Calculated properties

| Formula | Symmetry | System | lab value | Method | Mean atomic volume [A^3/atom] |
|---|---|---|---|---|---|
| LaSbRu2O6 | R3 | - | - | MACE-MPA-0 (machine-learned potential) | 12.6 |
| VNbTi2Si4 | Pmmm | - | - | PET-OMAD-S (machine-learned potential) | 14.2 |
| Mg3Cd2S3Se2 | R3m | - | - | PET-OMAD-S (machine-learned potential) | 24.8 |
| SnGeSeS3 | P1 | -1.5% uniaxial strain along [001] | - | SevenNet-0 (machine-learned potential) | 28.6 |
| KLiSbNbO6 | R3 | - | - | r2SCAN | 12.0 |
| zirconium titanate (ZrTiO4) | Pmma | - | - | rigid-ion Morse (force field) | 13.0 |
| cubic perovskite PbSnO3 | Pm-3m | - | PbSnO3 (Fd-3m): volume = 15.39 Å³/atom (diffraction) | TPSS | 13.6 |
| CoNiSn4 | P4/mmm | - | - | RPBE | 20.8 |